MACE-MPA-0 (machine-learned potential) run on trigonal PtAg₂ intermetallic (space group P3̄m1, No. 164) finished: volume = 16.8 Å^3/atom
WC run on griceite (lithium fluoride), -2% (111) biaxial strain finished: volume = 8.1 Å^3/atom [measured: unstrained LiF (Fm-3m): volume = 8.17 Å³/atom (diffraction)]
MACE-MPA-0 (machine-learned potential) run on ScInN2 (space group R-3m), -2.4% biaxial strain in the (10-10) plane finished: volume = 11.8 Å^3/atom
DFT-PBEsol run on HP3-silicon disulfide, -1.5% (001) biaxial strain finished: volume = 21.4 Å^3/atom [measured: unstrained SiS2 (I-42d): volume = 21.34 Å³/atom (diffraction)]
DFT-PBE run on PtTe (space group P63/mmc) finished: volume = 22.2 Å^3/atom [measured: volume = 19.93 Å³/atom (diffraction)]
PET-OMat-S (machine-learned potential) run on trigonal magnesium arsenide finished: volume = 21.6 Å^3/atom [measured: Mg3As2 (Pn-3m): volume = 22.70 Å³/atom (diffraction)]
DFT-r2SCAN run on tetragonal NaPb intermetallic (space group P4/mmm, No. 123) finished: volume = 27.9 Å^3/atom [measured: NaPb (I41/acd): volume = 31.04 Å³/atom (diffraction)]
revTPSS run on NaCl-type barium sulfide, at 6 GPa finished: volume = 29.6 Å^3/atom [measured: BaS (Fm-3m) at ambient pressure: volume = 32.58 Å³/atom (diffraction)]
AM05 run on ilmenite cadmium titanate (space group R3̄, No. 148) finished: volume = 11.9 Å^3/atom [measured: volume = 11.85 Å³/atom (diffraction)]
DFT (LDA) run on RbBiS2 (space group R-3m) finished: volume = 27.0 Å^3/atom
PET-OMat-S (machine-learned potential) run on rhombohedral yttrium fluorosulfide (space group R3̄m, No. 166) finished: volume = 19.8 Å^3/atom [measured: YSF (P63/mmc): volume = 19.88 Å³/atom (diffraction)]
PET-MAD-S 1.6 (machine-learned potential) run on 1T-palladium ditelluride finished: volume = 25.3 Å^3/atom [measured: volume = 23.90 Å³/atom (113 K, diffraction)]